Simulation summary

Crystal  Space group  System  experimental value  Functional  Remark  Result
ordered W0.5Mo0.5Te2  P-6m2  -  -  rev-vdW-DF2  -  K0 40 GPa
Ni-Cu-Al compound Ni2CuAl3  Cmmm  (010) slab, 12.3 Å film  -  PBEsol  -  N(E) within ~0.2 eV of EF 0.363 states/eV per atom
Ti-Ag-Cu compound Ti2AgCu  P4mm  (110) slab, 8.9 Å film  -  r2SCAN+SOC  -  N(E) within ~0.2 eV of EF 0.777 states/eV per atom
Mo6PtAl  Pm-3  neutral Al vacancy, 32-atom cell  -  PBE  -  N(E) within ~0.4 eV of EF 0.809 states/eV per atom
CoNiCu  I4mm  (100) surface, 3.7 Å film  -  PBEsol  -  N(E) within ~0.2 eV of EF 1.286 states/eV per atom; spin polarisation near the Fermi level -73.38 %; largest on-site spin moment 1.825 μ_B
η-AuSn4  Ccce  substitutional Pt on the Au site (Pt(Au)), 25% Pt  -  PBEsol  -  N(E) within ~0.4 eV of EF 0.409 states/eV per atom
BaSrSbVO6  F-43m  -  -  PBEsol  doubtful  N(E) within ~0.4 eV of EF 0.398 states/eV per atom; spin polarisation near the Fermi level 96.54 %
HfZrCN  R3m  -  -  PBEsol  -  formation energy per atom -1.49 eV per atom
hafnium monosilicide (HfSi)  -  (001)-oriented film, about 8 Å thick  -  PBE  -  unit-cell parameter a 3.792 Å; b-axis lattice constant 6.897 Å; nearest-neighbor distance averaged over all atoms 2.556 Å; separation of the outermost nuclei along the surface normal 6.840 Å
Ag-Al compound AgAl3  P2/c  (010) slab, 11.5 Å film  -  r2SCAN  -  N(E) within ~0.2 eV of EF 0.342 states/eV per atom
K2NbBiO6 (potassium niobium bismuth oxide)  Fm-3m  substitutional Ta on the Nb site (Ta(Nb)), 1 in 4  -  HSE06@PBE  -  computed gap between the highest occupied and lowest unoccupied levels 1.736 eV
Ga2AlAs2Sb  P3m1  substitutional Se on the As site (Se(As)) (next to 3 Al and 1 Ga), 1 in 8  -  revPBE  doubtful: it includes the strain energy of another functional's geometry  energy of substitution 0.19 eV
sodium iron trifluoride (NaFeF3)  Cmcm  -  -  PBE  -  net spin moment 0.80 μ_B/atom
Sb2Se2Te  R3m  substitutional P on the Te site (P(Te)), under +3% of biaxial strain in the (0001) plane, 1 in 7  -  LDA  -  computed gap between the highest occupied and lowest unoccupied levels 0.000 eV
ordered Ta0.5Nb0.5Te0.5Se3.5  P1  -  -  SevenNet-0 (machine-learned potential)  -  formation energy per atom -0.53 eV per atom
Zintl phase sodium thallide  -  -  formation enthalpy = -33.08 kJ/mol, or -0.1714 eV/atom (298 K)  PBEsol  -  formation energy per atom -0.13 eV per atom
ZnTe  F-43m  (110) surface, 8.7 Å film  ionisation energy = 5.76 eV ((110) face)  HSE06  -  ionization energy 5.77 eV
NaHfGa8  C2/m  (010) surface, 6.7 Å film  -  PBEsol  -  surface energy per unit area 0.72 J m⁻²
Mg2Zn2SeTe3  Pm  Sb substituting for Te (site 3 of 3), under +2% of biaxial strain in the (001) plane ({0001} on the underlying hexagonal axes), 1 in 12  -  LDA  -  computed gap between the highest occupied and lowest unoccupied levels 0.000 eV
manganese selenide (MnSe)  Fm-3m  (001) slab, 10.2 Å film  -  MACE-MPA-0 (machine-learned potential)  -  surface energy per unit area 0.22 J m⁻²
rutile-type iridium oxide(001) surface  -  6.3 Å film  -  LDA  -  surface energy per unit area 3.17 J m⁻²
ordered Sc0.75Al0.25N  C2/m  -  -  PBEsol  -  volume per atom 10.5 Å3/atom
GaVC2 (gallium vanadium carbide)  P1  substitutional Hg on the Ga site (Hg(Ga)) (site 5 of 5), 1 in 10  -  PBEsol  doubtful  b-axis lattice constant 5.575 Å
rock-salt zirconium nitride  Fm-3m  -  -  rev-vdW-DF2  -  N(E) within ~0.4 eV of EF 0.326 states/eV per atom
ordered PbS0.5Se0.5(11-20) surface  P3m1  5.0 Å film  -  SCAN  -  electron affinity (EA) 2.76 eV
Sb2STe2  P21/m  -  -  PBE+SOC  doubtful: it includes the strain energy of another functional's geometry  formation energy per atom -0.13 eV per atom
ordered GaAs0.5Sb0.5(11-20) surface  P3m1  4.2 Å film  bulk GaAs0.5Sb0.5 (alloy, F-43m): band gap = 0.81 eV  r2SCAN+D3(BJ)-ATM  -  computed Eg^dir 1.753 eV
InGaAl2Se6  P1  Ti substituting for Al (site 1 of 2), 25% Ti  -  PW91  -  total spin magnetic moment of the cell 0.998 μ_B; largest on-site spin moment 0.740 μ_B
InAl5N6 (indium aluminum nitride)  Cm  substitutional Mg on the Al site (Mg(Al)) (site 5 of 5), 1 in 15  -  PET-OMat-S (machine-learned potential)  -  energy of substitution 2.16 eV
ordered Sn0.875Ge0.125  P-43m  -  -  r2SCAN+rVV10  -  volume per atom 33.2 Å3/atom
CdGeN2  P3m1  -  -  PBE  doubtful  N(E) within ~0.4 eV of EF 0.117 states/eV per atom
Sc2Ge2S5  -  substitutional Hf on the Sc site (Hf(Sc)) in a sheet, 25% Hf  -  TPSS  doubtful  WF 5.01 eV